WZ InAs
functional: DFT-PBE
V/N: 29.9 Å³/atom
experimental value: InAs (F-43m): volume = 27.79 Å³/atom (diffraction)